Simulation summary

V2Mn5Co2Al3 (space group P-3m1) was studied in r²SCAN+DMFT at 600 K with a fixed double counting, paramagnetic, with an assumed rate for phonons, where its electrical resistivity at 600 K from dynamical mean-field theory equals 217 μΩ·cm and its Seebeck coefficient S at T = 600 K from dynamical mean-field theory equals 11 uV/K.
Within r²SCAN, harmonic, Al1 Be1 Cu1 O3 (space group P3m1, no. 156) is found to have a r2SCAN wavenumber of the lowest Γ-point optical phonon (negative when imaginary) of 142 1/cm, a largest vibrational wavenumber at the Brillouin-zone centre (r2SCAN, LO shift omitted) of 908 1/cm, a lowest r2SCAN vibrational frequency among modes that double the unit cell (negative for an imaginary mode) of 69 1/cm, a largest imaginary phonon frequency (r2SCAN, given as negative, 0 if none) of 0 1/cm, a maximum phonon frequency (r2SCAN) of 1009 1/cm and a first moment of the normalized r2SCAN phonon density of states of 484 1/cm.
Ge9 Si1 (space group Imm2, no. 44) (temperature: 300) was studied in r²SCAN, where its largest eigenvalue of κ_lat (r2SCAN, phonon BTE, T = 300 K) equals 49.54 W/m·K, its κ_L (avg., isotopically pure, 300 K, r2SCAN-BTE) equals 46.89 W/m·K, its 4-phonon to total scattering rate ratio for heat-carrying modes (phonon BTE, r2SCAN, 300 K) equals 7.3 %, its Λ_50 at room temperature (phonon BTE, r2SCAN) equals 450.4 nm, its BTE-calculated LTC along the a axis at room temperature using r2SCAN equals 49.54 W/m·K and its lattice thermal conductivity along the b axis at room temperature (BTE, r2SCAN) equals 34.38 W/m·K.
Within r²SCAN+rVV10, Al1 Cu2 Ga1 Te4 (space group I-4, no. 82) is found to have a total magnetic moment per atom of 0.00 μB per atom.
Within r²SCAN, Co3BeSi4 (space group Immm) is found to have a density ρ of 5.37 g/cm³, a decomposition energy (negative if stable) of 66 meV per atom, an energy of cohesion of 4.93 eV per atom and a total density of states (TDOS) at E_F of 0.44 per eV per atom.
Fe3 Ni1 Sb12 Yb1 (space group R-3, no. 148) was studied in r²SCAN, where its total magnetic moment per atom equals 0.00 μB per atom.
Al16 La6 Sb21 Sn16 (space group P-3m1, no. 164) (gap: HSE06, wavelength: 365, period: 100, width: 30, height: 150) was studied in Meep, on r²SCAN, where its wire-grid PER at 365 nm equals 54.1 dB and its WGP transmittance at 365 nm equals 59 %.
Ca1 Fe3 Na4 O16 P4 (space group P2/m, no. 10) was studied in r²SCAN+U, with HSE06's ε∞, where its wavenumber of the highest vibrational mode at the Brillouin zone center with TO–LO splitting equals 1176 1/cm and its Pekar factor 1/ε_∞ − 1/ε_0 equals 0.273.
Within r²SCAN, Ag (space group Cmcm, no. 63) is found to have an E_f of 0.03 eV per atom.
Mg13ZnSe14 (space group P3m1) (gap: G0W0, wavelength: 589, thickness: 500) was studied in r²SCAN, where its calculated Kane energy at the minimum direct band gap equals 0.09 eV.
Experiment gives O2 Sn1 (P42/mnm) a shear modulus of 98 GPa (polycrystal, ultrasonic) and a Young's modulus of 263 GPa (298 K). Within r²SCAN, O2 Sn1 (space group C2/m, no. 12) is found to have a G-modulus of 74 GPa and a Young's modulus (Y) of 195 GPa.
Within r²SCAN, the Fe3 Gd2 Ni7(0001) surface (space group R3m, no. 160) is found to have a surface energy per unit area of 1.72 J m-2.
Hg5 Na1 (space group P6/mmm, no. 191) was studied in r²SCAN, where its total magnetic moment per atom equals 0.00 μB per atom.
Within r²SCAN, CaPtO2 (space group C2/m) is found to have a B_0 of 132 GPa.
Within HSE06, K1 O2 Tm1 (space group P6₃/mmc, no. 194) (remark: 4f levels left out) is found to have a calculated band gap of 5.62 eV.
B1 O4 V1 (space group I4₁/amd, no. 141) (carriers: holes) was studied in PBEsol, with HSE06's band energies, where its acoustic-phonon share of the inverse hole mobility 1/μ_h (nearest 5%) equals 5 % and its valence-band DOS mass m*_DOS based on HSE06 band energies equals 3.19 m₀.
Within r²SCAN, Al1 Be2 Nb1 O6 (space group R-3, no. 148) (remark: the crystal is unstable) is found to have an energy release (−ΔE) for reaction with water ice of 0.72 eV per molecule.
AgBiP2Se6 (space group R3) was studied in r²SCAN, where its B_0 equals 17 GPa.
In the lab, S3 Ta1 (C2/m) shows a volume of 19.46 Å³/atom (293 K, diffraction). Within r²SCAN+rVV10, S3 Ta1 (space group P2₁/m, no. 11) is found to have a mean atomic volume of 18.0 A^3/atom.
RbBaIn2(PO4)3 (space group P213) was studied in HSE06, where its calculated band gap equals 5.64 eV.
Within r²SCAN linear response, Monte Carlo, Ba2 Cr1 K1 Nb1 O9 Re1 (space group P3m1, no. 156) (transition: Curie) is found to have a T_C from linear-response J_ij of 388 K.
B1 Ir1 Mg1 (space group P6₂22, no. 180) was studied in r²SCAN, where its B_0 equals 193 GPa.
O4 Si1 Th1 (space group I4₁/a, no. 88) (gap: HSE06, wavelength: 589, thickness: 500) was studied in r²SCAN, where its calculated Kane energy at the minimum direct band gap equals 0.04 eV.
C4 Mo1 Ti2 V1 (space group P6₃/mmc, no. 194) was studied in linear response in r²SCAN, where its λ_e-ph equals 0.41.
Within Boltzmann equation in r²SCAN+U, MgCr2O4 (space group Fd-3m) (temperature: 600) is found to have an average frequency-normalised phonon broadening at 600 K from r2SCAN+U Boltzmann transport calculations of 1.05 % and a proportion of κ_lat due to intermode phonon tunnelling at 600 K (Boltzmann transport, r²SCAN+U) of 3.23 %.
Within r²SCAN+rVV10, CdI (space group R3m) is found to have a G-modulus of 8 GPa and a Young's modulus (Y) of 20 GPa.
Within r²SCAN, Br5 I1 Lu2 (space group R3m, no. 160) is found to have a density ρ of 3.66 g/cm³, a decomposition energy (negative if stable) of 14 meV per atom and an energy of cohesion of 4.06 eV per atom.
Mn3 Te1 (space group P-1, no. 2) (double counting: fixed, bands: r2scan, kelvin: 600) was studied in r²SCAN+DMFT at 600 K with a fixed double counting, where its relative resistivity variation (assumed scattering rate 1/τ → 0.1/τ) equals 1 %, its S²σ (paramagnetic, DMFT, T = 600 K) equals 0.1 μW/(cm K²) and its paramagnetic-state electron thermal conductivity at 600 K from dynamical mean-field theory equals 4.9 W/m·K.
Be2 F8 Li1 Na3 (space group C2/c, no. 15) was studied in PBEsol, where its B_0 equals 47 GPa.
Within r²SCAN, Mg6 Pd3 Sn1 (space group C2/c, no. 15) is found to have a total magnetic moment per atom of 0.00 μB per atom.
Within HSE06, Cd1 Cu2 Se2 Si1 Te2 (space group Fmm2, no. 42) is found to have a calculated band gap of 1.18 eV.
Within r²SCAN, the Cd1 Cl6 Ga2 Hg3 S2(010) surface (space group P-1, no. 2) (remark: perhaps lowered by a distortion) is found to have a surface energy per unit area of 0.15 J m-2.